DFT results

1. Ba2CdF6 (I4/mmm), on the lattice of Ba2CoF6: TASK calculated bandgap energy 6.18 eV
2. AlAu3Mn (#11): hybrid DFT (HSE06) magnetization M 0.89 Bohr magnetons per atom
3. layered perovskite Nb2Sr2O7 (#36), -1.6% uniaxial strain parallel to [001]: DFT (r2SCAN) lattice constant a 3.986 Å, unit-cell edge length b 27.00 Å, c-axis lattice parameter 5.644 Å, ρ 5.172 g/cc, average nearest-neighbor distance 2.014 Å, min. O–1NN distance 1.822 Å; vs experiment: Nb2Sr2O7 (Cmc21): a = 3.933, b = 26.726, c = 5.683 Å (diffraction, on the paper's own axes); unstrained Nb2Sr2O7 (Cmc21): density = 5.1 g/cm³ (X-ray density)
4. ZnAu2Ba2 (#12), (001) in-plane biaxial strain of -1.6%: hybrid DFT (HSE06) density of electronic states g(E) within roughly 0.2 eV on either side of the Fermi level 0.583 states/eV per atom
5. SrHfPb2O6 (F-43m): GAM V/N 15.1 Å³ per atom
6. NbPt7 (Fm-3m): DFT (PBEsol) V/N 15.2 Å³ per atom
7. WS2 (R-3m): HSE06+D3(BJ) formation enthalpy -0.66 eV/atom; vs experiment: WS2 (C7, P63/mmc): formation enthalpy = -259.4 kJ/mol (298.15 K)
8. Sr2LuInTe4 (P2/m): hybrid DFT (HSE06) calculated E_g^dir 1.028 eV, median photon energy of the optical transitions 4.633 eV
9. C5FeSe5 (#15): DD-RSH-CAM calculated E_g^dir 2.908 eV
10. ZnSnSeTe (#186): AK13 average high-frequency dielectric constant 7.572, long-wavelength index of refraction (isotropic average) 2.752
11. Ag2CdSiS4 (I-42m): PET-MAD-S 1.6 (machine-learned potential) elastic stiffness constant C44 21.18 GPa, ν_H 0.372, polycrystalline longitudinal elastic wave velocity v_l 4.271 km s⁻¹, S-wave velocity of the polycrystalline material 1.930 km s⁻¹, Debye temperature Θ_D from the average sound velocity 230.2 K
12. Ga6BAs7 (#160): GFN1-xTB (tight binding) V/N 22.4 Å³ per atom
13. Mg2MoS5 (Cmcm), at 15 GPa: DFT (PBEsol) reflectance (589 nm) 50.25 %, n(589 nm) 2.819, 589 nm extinction coefficient 2.843, n(193 nm) 2.247, 193 nm extinction coefficient 1.797
14. Mo2Lu2C3 (#12), under biaxial strain of +1.5% in the (001) plane, other dimensions fixed: DFT-LDA density of electronic states g(E) within roughly 0.2 eV on either side of the Fermi level 0.337 states/eV per atom
15. RuNbN (#129): DFT (r2SCAN) density of electronic states g(E) within roughly 0.2 eV on either side of the Fermi level 0.613 states/eV per atom, Voigt–Reuss–Hill shear modulus 156.9 GPa, polycrystalline Young's modulus (Hill) 400.7 GPa, elastic stiffness constant C11 524.6 GPa, elastic stiffness constant C12 260.0 GPa, elastic stiffness constant C13 173.7 GPa
16. CoTi (#221), ε = -3.6% along [111], all other strain components zero: vdW-DF density of electronic states g(E) within roughly 0.2 eV on either side of the Fermi level 1.182 states/eV per atom, average v_F 3.066 10⁵ m/s, DOS spin polarization near E_F 11.95 %, tension-positive uniaxial stress -10.26 GPa